compound  space group  system  functional  remark  result  experiment
calcium thiogallate (CaGa2S4)  Fddd, orthorhombic  point defect S_i, at the allowed chemical potentials that minimize its formation energy  r²SCAN with HSE06 band edges  -  formation energy with Fermi level in mid gap 1.09 eV  -
GaHf2N(10-14) surface  R-3m, rhombohedral  Hf-terminated, with GaN beneath  r²SCAN  -  outer atoms move out from slab middle (Hf) -0.28 Å  -
KDyS2  R-3m  Co replacing Dy, in the growth environment that most promotes this defect  r²SCAN+rVV10 with HSE06 band edges  further charges may be stable  formation energy with Fermi level at valence band top (charge -2) 5.57 eV  -
InAgTeS(110) surface  I212121, orthorhombic  Te-terminated, with AgIn beneath, from the bulk band edges  r²SCAN+rVV10  -  ionization energy 5.6 eV  -
Na2Ge3P3  C2/m  As on P's site, site 4i at 0.25 0 0.8, in the growth that favours it most  r²SCAN with HSE06 band edges  Its formation energy is below zero at every Fermi level, so either the crystal takes up this defect in bulk, or a competing phase that would limit it isn't listed  formation energy with Fermi level in mid gap -0.18 eV  -
CuAu-I ordered In0.5Ga0.5As  -  Sn_In–V_Ga pair, ordered alloy structure  HSE  Sn_In–v_Ga can rearrange into a lower defect; shallow levels aren't counted  highest stable charge -1 e; lowest stable charge -2 e  -
Eu2GeB2O8  Pbcn  (100) surface, ending in O over B  r²SCAN  -  outer atoms move out from slab middle (O) -0.24 Å  -
DyNiGa2  Cmcm  (001) surface, ending in Ga over DyNi  r²SCAN  -  surface energy 1.6 J/m2  -
Au3CaBa(131) surface  Cmcm, orthorhombic  terminated by 2 Au, with CaAu beneath  r²SCAN  -  work function 2.8 eV  -
bixbyite indium oxide  -  point defect Be_In  HSE  -  net spin moment (charge 0) 1 μB; net spin moment (charge -1) 0 μB  -
2H-molybdenum disulfide  -  Nb_Mo–Se_S pair  HSE  -  binding energy (positive if they attract) (Nb_Mo(-1) + Se_S(0) → Nb_Mo–Se_S(-1)) -0.04 eV  -
HfSiO4  I41/amd  Al on Si's site next to P on Si's site  r²SCAN  Al_Si–P_Si(-2) has rearranged away from the named sites; Al_Si–P_Si(-4) has rearranged away from the named sites; some electrons of Al_Si–P_Si(-4) may be the host's own  transition level above valence band (-2/-4) 5.87 eV  -
strontium disulfide (SrS2)  I4/mcm, tetragonal  (101)-oriented surface, terminated by half a plane of Sr, with S beneath  r²SCAN  -  tensile surface stress averaged over directions 0.6 N/m  -
strontium titanate (SrTiO3)  R-3c, rhombohedral  (10-14)-oriented surface, O-terminated, with SrTiO beneath, from the bulk band edges  HSE  -  ionization energy 7.2 eV  SrTiO3 (cubic perovskite, Pm-3m): ionisation energy = 7.5 eV ((001) face, photoelectron spectroscopy)
MoZnTeO6(001) surface  P21212, orthorhombic  terminated by 2 O, with Mo beneath  r²SCAN+rVV10  -  surface energy 0.3 J/m2  -
Ti4Lu2O11  C2/c, monoclinic  point defect N_O, Wyckoff position 4e at (0, 0.68, 0.25)  r²SCAN with HSE06 band edges  further charges may be stable  transition level above valence band (+3/+2) 1.46 eV; transition level below conduction band (+3/+2) 3.34 eV; transition level above valence band (+2/-1) 1.74 eV; transition level below conduction band (+2/-1) 3.07 eV  -
Ru0.733Sc0.267Al  Pm-3m  random alloy  r²SCAN  -  volume 15 Å³/atom  -
ordered ZnSe0.25S0.75  P-43m, cubic  excess electron self-trapped as a small polaron  r²SCAN  no self-trapped carrier was found  trapping energy 0.00 eV  -
lanthanum zirconate (La2Zr2O7)  Fd-3m, cubic  point defect La_i  HSE  -  transition level above valence band (+3/+1) 4.41 eV; transition level below conduction band (+3/+1) 1.19 eV  -
CuGaSeS  I212121  (011) surface, ending in Cu over Se, from the bulk band edges  r²SCAN  -  electron affinity 4.2 eV  -
BaP4Te2  Pnma  Te vacancy, site 4c at 0.44 0.25 0.44  HSE  -  transition level above valence band (+1/0) 0.16 eV; transition level below conduction band (+1/0) 1.55 eV; transition level above valence band (0/-2) 1.42 eV; transition level below conduction band (0/-2) 0.28 eV  -
C10H8CoN6O4S2  P-1  (011) surface, ending in half a plane of S over half a plane of CN, half a plane of Co, half a plane of CN, half a plane of S and HO  r²SCAN+rVV10  -  outer atoms move out from slab middle (S) -0.42 Å  -
barium trisulfide (BaS3)  P-421m, tetragonal  (100)-oriented surface, S-terminated, with BaS beneath  r²SCAN+rVV10  -  filled surface states above valence top 0.35 eV; tensile surface stress averaged over directions 0.4 N/m  -
Y3NaSiS7(11-20) surface  P63, hexagonal  terminated by half a plane of Na2Si2S2, with 2 S beneath, from the bulk band edges  HSE  -  ionization energy 6.3 eV  -
GaCo3(110) surface  Fm-3m, cubic  GaCo3-terminated, with GaCo3 beneath  r²SCAN  -  surface energy 1.9 J/m2  -
Sn2(SO4)3  P-1  O vacancy, site 2i at 0.32 0.39 0.86  DD-RSH-CAM  From another starting structure this defect rearranged the whole cell, so a lower form exists, its energies are upper limits, and its levels may be wrong  transition level above valence band (+2/0) 1.66 eV; transition level below conduction band (+2/0) 4.75 eV  -
Ca5Ge3(001) surface  I4/mcm, tetragonal  terminated by 2 Ca, with CaGe2 beneath  r²SCAN  -  work function 3.1 eV  -
RhTmGe(001) surface  Pnma, orthorhombic  Tm-terminated, with Ge beneath  r²SCAN  -  work function 2.9 eV  -
BeHgSe2(101) surface  I-42d, tetragonal  terminated by half a plane of Se, with Hg beneath  r²SCAN  -  surface energy 0.5 J/m2  -
Rb2PtCl6  Fm-3m  Pt vacancy  r²SCAN+rVV10 with HSE06 band edges  -  transition level above valence band (-1/-2) 2.74 eV; transition level below conduction band (-1/-2) 0.41 eV  -
TlNdTe2  R-3m  (10-14) surface, ending in Te over TlNd, from the bulk band edges  r²SCAN+rVV10  4f levels left out  electron affinity 3.4 eV  -
TaCoSr2O6  Fm-3m, cubic  point defect H_i  r²SCAN with HSE06 band edges  -  unpaired electrons (charge +1) 0.00; unpaired electrons (charge 0) 1  -